Calculated properties

PET-OMAD-S (machine-learned potential) run on Ag3Cu3Sn2 (Pm), -1.5% biaxial strain in the (001) plane finished: ΔE vs. the undeformed cell = 2.632 meV/atom, mean biaxial stress (tension positive) = -1.778 GPa
PBE run on cubic SrTiO3 (Pm-3m) finished: a-axis length = 3.941 Å, crystal density = 4.977 g/cm³, nearest-neighbor distance averaged over all atoms = 2.134 Å, minimum distance from Sr to its nearest neighbors = 2.787 Å, maximum first-shell bond length around strontium = 2.787 Å [experiment: a = 3.92 Å (single crystal), density 5.1 g/cm³]
r²SCAN run on RuFe2Pd (P4/mmm), at 2 GPa (remark: doubtful) finished: calculated energy band gap = 0.00 eV
PBE run on Bi2TiCrO8 (C2), on the lattice of Bi2TiMoO8 (remark: doubtful) finished: nearest-neighbor distance averaged over all atoms = 1.876 Å, average distance from the Cr site to its 4 nearest neighbors = 1.672 Å
MACE-MPA-0 (machine-learned potential) run on high-temperature clinoenstatite (MgSiO3) (No. 15) finished: volume per atom = 11.2 Å3/atom [experiment: MgSiO3 (Pbca): volume 10.39 Å³/atom (diffraction)]
PBE run on orthorhombic Sn2GeSiO8 (No. 47), +1% biaxial strain in the (100) plane finished: electron effective mass = 0.19 m₀
PBE+D4 run on MgI2 (R-3m), -0.8% biaxial strain in the (0001) plane finished: volume per atom = 33.4 Å3/atom [experiment: unstrained MgI2 (P-3m1): volume 34.18 Å³/atom (150 K, diffraction)]
GFN1-xTB (tight binding) run on rhombohedral HfTi6C7 (hafnium titanium carbide) (No. 166) finished: c44 = 138.7 GPa, νH = 0.266, polycrystalline longitudinal elastic wave velocity vl = 8.193 km/s, polycrystalline transverse sound velocity = 4.626 km/s, Debye temperature from elastic constants = 709.1 K